Simulation summary

According to r2SCAN, orthorhombic Mn5Pt (Cmmm, No. 65) has a volume per atom of 14.6 A^3/atom.
At the SOGGA11 level, tetragonal Fe6InSb (P4/mmm, No. 123) (biaxial ε∥ = +3.6%, (001) plane) shows a volume per atom of 15.0 A^3/atom.
According to PET-OMat-S (machine-learned potential), SrCaPb2Te4 (Imma) (Imma order with 62% unlike pairs) has a volume per atom of 35.6 A^3/atom.
According to HSE06, orthorhombic Sc2S3 (Fddd, No. 70) (uniaxial strain ∥ [001]: -0.8%) has a volume per atom of 21.2 A^3/atom.
At the PET-OMat-S (machine-learned potential) level, chalcopyrite MgSiP2 (I-42d, No. 122) (uniaxial strain ∥ [110]: -3%) shows a volume per atom of 21.0 A^3/atom. When unstrained MgSiP2 (I-42d) is measured, the volume is 20.65 Å³/atom (diffraction).
According to SevenNet-0 (machine-learned potential), tetragonal FeCo3Zn4 (P4/mmm, No. 123) (biaxial ε∥ = +1.5%, (001) plane) has a volume per atom of 12.3 A^3/atom.
At the rVV10 level, C32H30O8S2 (P-1) shows a volume per atom of 9.5 A^3/atom. Measurements on it find a volume of 9.78 Å³/atom (100 K, diffraction).
At the TM level, WCo4Al3 (I4/mmm) shows a volume per atom of 11.9 A^3/atom.
According to GFN1-xTB (tight binding), trigonal TiPt2S2Se4 (P-3m1, No. 164) (biaxial ε∥ = +1%, (0001) plane) (remark: doubtful: it relaxed to a cell whose proportions differ from the given one's by over 8%) has a volume per atom of 18.2 A^3/atom.
At the PET-OMat-S (machine-learned potential) level, monoclinic Ru2Nb2C3 (C2/m, No. 12) (biaxial ε∥ = +2%, (010) plane) shows a volume per atom of 12.5 A^3/atom.
According to LDA, orthorhombic CsRbO2 (Aem2, No. 39) (C2 ordering, 50% unlike pairs) has a volume per atom of 21.7 A^3/atom.
At the mBEEF level, tetragonal In2GaAl2N5 (I-4m2, No. 119) shows a volume per atom of 12.5 A^3/atom.
At the SevenNet-0 (machine-learned potential) level, Ta3Pd (Pm-3n) shows a volume per atom of 17.6 A^3/atom.
At the N12 level, Ir2Ni (P-3m1) (-1.5% biaxial strain in the (11-20) plane) shows a volume per atom of 12.8 A^3/atom.
At the PBEsol level, orthorhombic Ti3Sn (biaxial ε∥ = -4.5%, (001) plane) shows a volume per atom of 16.3 A^3/atom.
According to BEEF-vdW, Ga6NP4As (P3m1) has a volume per atom of 20.0 A^3/atom.
According to rVV10, monoclinic C5H4O3 (P21/c, No. 14) (under 4 GPa) has a volume per atom of 8.2 A^3/atom. In the lab, C5H4O3 (P21/c) at ambient pressure shows a volume of 10.32 Å³/atom (293 K, diffraction).
According to GAM, Mg2Ta2O7 (C2/m) (-1.5% uniaxial strain along [100]) has a volume per atom of 13.8 A^3/atom.
According to PBEsol, tetragonal CdBe2HgTe4 (I-42m, No. 121) has a volume per atom of 27.8 A^3/atom.
At the r2SCAN level, ZnHg3Se2Te2 (Cmm2) shows a volume per atom of 30.7 A^3/atom.
At the PET-MAD-S 1.6 (machine-learned potential) level, monoclinic Sr2Pb2Mg2P2BiSb (Cm, No. 8) shows a volume per atom of 29.2 A^3/atom.
According to r2SCAN, trigonal Sn2Ge13Si (P3m1, No. 156) has a volume per atom of 24.1 A^3/atom.
According to PBEsol, tetragonal Pd2CuIn (P4/mmm, No. 123) (biaxial ε∥ = +1%, (110) plane) has a volume per atom of 15.1 A^3/atom.
At the PBEsol level, cubic Pt7Cu (Fm-3m, No. 225) shows a volume per atom of 14.6 A^3/atom. In experiments on it, the volume is 14.77 Å³/atom (diffraction).
According to PBEsol, K2Hg2STeSe (Cm) (remark: doubtful) has a volume per atom of 31.3 A^3/atom.
According to r²SCAN+D3(BJ), tetragonal RuBi4Cl2 (I4/m, No. 87) has a volume per atom of 29.6 A^3/atom.
At the PET-MAD-S 1.6 (machine-learned potential) level, W5S8 (C2/m) shows a volume per atom of 17.2 A^3/atom.
At the r2SCAN level, tetragonal Mo4Ru3Co (I4/mmm, No. 139) shows a volume per atom of 14.2 A^3/atom.
According to PBEsol, trigonal InMnGaBr6 (P312, No. 149) has a volume per atom of 30.6 A^3/atom.
According to r2SCAN, Mg3Pd4In2 (P-3m1) has a volume per atom of 17.0 A^3/atom.
At the r2SCAN level, tetragonal LaAg2Sn2 (I4/mmm, No. 139) shows a volume per atom of 24.7 A^3/atom.
According to PET-OMat-S (machine-learned potential), Sr2AgAuBi2 (P-4m2) (-1% uniaxial strain along [100]) has a volume per atom of 31.0 A^3/atom.